Simulation summary

Compound	Symmetry	System	expt.	Method	Remark	Result
monoclinic Pt<sub>5</sub>SbSe<sub>3</sub>(10-2) slab	Pc	-	-	r²SCAN	-	specific surface energy 0.7 J/m²
Ca2HgSn	Fm-3m	-	-	r²SCAN	-	E<sub>f</sub> -0.7 eV atom⁻¹
behierite (tantalum borate)	-	temperature: 300	-	r²SCAN	-	κ<sub>L</sub> along c at 300 K (r2SCAN-BTE) 51.99 W m-1 K-1; phonon thermal conductivity divided by linear expansion coefficient at 300 K from r2SCAN 15.04 MW/m
Y2Au2Sn	P42/mnm	-	-	r²SCAN	-	net magnetic moment μ 0.0 μB per atom
BaLa2MnN5	I4/mcm	-	-	r²SCAN	-	highest magnetic moment on any atom 0.06 μ_B; volume magnetization μ<sub>0M</sub> 0.00 T
tetragonal Ga<sub>4</sub>GeSb<sub>2</sub>Se	I-42m	-	-	r2SCAN+rVV10	-	mass per unit volume 5.39 g/cm3; energy above the convex hull of competing phases 27 meV/atom; crystal binding energy relative to isolated atoms 3.31 eV atom⁻¹
orthorhombic Y<sub>3</sub>As<sub>2</sub>Se	Immm	-	-	phonons alone in PBEsol, at 300 K	-	electron mean free path λ (300 K) 13.2 nm
orthorhombic KAu<sub>2</sub>Tl	Pmma	-	-	r²SCAN	-	V/N 27 Å3/atom
MgGe3Te4	Pm-3m	-	-	r2SCAN+rVV10	-	V/N 26 Å3/atom
trigonal SrAl<sub>2</sub>O(BO<sub>3</sub>)<sub>2</sub>	P312	-	SrAl2O(BO3)2 (R32): volume = 13.84 Å³/atom (diffraction)	r²SCAN	-	V/N 14 Å3/atom
cubic BaSbO<sub>3</sub>	Fm-3m	-	-	the Bethe-Salpeter equation (on r2SCAN's bands, from G0W0's gap)	-	theoretical E<sub>opt</sub> (lowest bright exciton, QP gap from G0W0) 2.82 eV
GaAlSb2	P-4m2	gap: HSE06, wavelength: 365, period: 100, width: 30, height: 150	-	an index that was given by hand	with an index that was given by hand	wire-grid extinction ratio (ER) at λ = 365 nm 63.5 dB; pass-axis transmittance of the wire grid at 365 nm 58 %; refractive index n of the film at 365 nm 4.00; k (film, λ = 365 nm) 2.40
IrSi2	P4/mmm	-	-	r2SCAN+rVV10	-	V/N 15 Å3/atom
monoclinic Co<sub>2</sub>Al<sub>4</sub>O<sub>9</sub>	C2/m	-	-	r²SCAN	-	r2SCAN phonon thermal conductivity in the a direction at 300 K from Boltzmann transport theory 35.47 W m-1 K-1; b-axis κ<sub>l</sub> at T = 300 K obtained by solving the BTE with the r²SCAN functional 57.53 W m-1 K-1; κ<sub>L</sub> along c at 300 K (r2SCAN-BTE) 41.26 W m-1 K-1; cutoff MFP giving half of the total lattice thermal conductivity at 300 K by the BTE with the r2SCAN meta-GGA 149.0 nm; direction-averaged phonon thermal conductivity of the isotopically pure crystal at 300 K from the Boltzmann transport equation with r2SCAN 45.55 W m-1 K-1; four-phonon contribution to the total scattering rate of heat-carrying phonons at 300 K (BTE, r2SCAN) 2.0 %
cubic barium titanate	-	-	volume = 13.61 Å³/atom (diffraction)	r²SCAN	-	V/N 13 Å3/atom
monoclinic Hg<sub>2</sub>In<sub>4</sub>O<sub>2</sub>S<sub>5</sub>Cl<sub>2</sub>	Pm	-	-	r2SCAN+rVV10	-	E<sub>f</sub> -1.0 eV atom⁻¹